Calculations on BaHfSi₃O₉ in #173 with DFT-HSE06 yield a calculated band gap of 6.70 eV. Calculations on the pentavanadium octasulfide (101̄2) surface in #194 with DFT-r2SCAN yield a workfunction of 5.20 eV. Calculations on La₃VO₇ in #62 with DFT-r2SCAN yield a modulus of rigidity of 46 GPa and an elastic modulus (E) of 119 GPa. With DFT-PBEsol, we obtain for Ti₄MoB₂HSe in #140 a compression modulus of 197 GPa. Calculations on Pt2Ag3F in P-3m1 with DFT-r2SCAN yield a net spin moment of 0.00 Bohr magnetons per atom. With DFT-r2SCAN, we obtain for H in an interstitial position in PtCuBe₂ in #225 a binding energy of a single interstitial H atom of -1.17 eV and an excess volume of the cell with one added H atom over the pristine cell of 3.8 Å^3. With DFT-r2SCAN, we obtain for Co₂GeSb₃ in #6 (remark: the magnetic order is undecided) a maximum local moment m_max of 0.74 μB, a saturation magnetization of 0.00 T, a magnitude of the spin polarisation P at the Fermi energy of 2 % and an E(lowest non-FM order) − E(FM) of -2 meV per magnetic atom. Calculations on Bi6RhThO8(NO3)8 in Cm with r²SCAN+rVV10 (remark: the magnetic order is undecided) yield a net spin moment of 0.06 Bohr magnetons per atom. Calculations on the IrSb₂ (210) surface in #205 with r²SCAN+rVV10 yield a workfunction of 4.65 eV. With DFT-r2SCAN, we obtain for Sr₁₂RuGe₃H₆O₄ in #204 an atomic volume of 19.9 Å3/atom. Calculations on Pd3AgSn4 in P63/mmc with DFT-r2SCAN yield a heat of formation of -0.34 eV/atom. Calculations on Ca₁₅NiO₁₆ in #71 with r²SCAN0 yield a calculated band gap of 6.58 eV. Calculations on NaAlO2 in Cm with DFT-HSE06 yield a calculated smallest direct band-gap energy E_g,dir of 4.64 eV. Calculations on ordered Ga₀.₂₅Al₀.₇₅Sb in #215 with a fit to the RPA's screening (on r²SCAN's bands) yield a screening wave vector of 1.13 Å⁻¹. Calculations on InAl₂SbAs₂ in #36 with r²SCAN+rVV10 yield a compression modulus of 65 GPa. Calculations on Li2H4TeO6 in C2/c with DFT-HSE06 yield a calculated smallest direct band-gap energy E_g,dir of 5.14 eV. With r²SCAN+U, we obtain for the (010) surface plane of Fe₃V₂O₈(AsO₄) in #63 an E_surf of 0.65 J m-2. Calculations on LiSr₂TiN₃ in #129 with DFT-r2SCAN yield a heat of formation of -1.11 eV/atom. Calculations on fergusonite yttrium niobate with DFT-HSE06 yield a calculated band gap of 5.28 eV. In the lab, it shows an optical gap of 4.4 eV (at an unstated temperature, from Tauc plots of transmittance, on a single crystal). Calculations on K₂ZnSb(SH)S₃ in #2 with DD-r²SCANH with spin-orbit coupling yield a minimum direct energy gap less the fundamental gap with the dielectric-dependent hybrid DD-r²SCANH of 0.11 eV. With DFT-r2SCAN, we obtain for Ho2Si2O7 in P21/c a compression modulus of 125 GPa. Calculations on InBrF2 in C2221 with DFT-r2SCAN yield a heat of formation of -2.17 eV/atom. Calculations on cubic strontium manganite with r²SCAN+U yield an atomic volume of 11.0 Å3/atom. As measured, SrMnO3 (P63/mmc) has a volume of 11.64 Å³/atom (diffraction). Calculations on the (121) surface of Sr2AgO3 in Immm with DFT-r2SCAN yield an E_surf of 0.80 J m-2.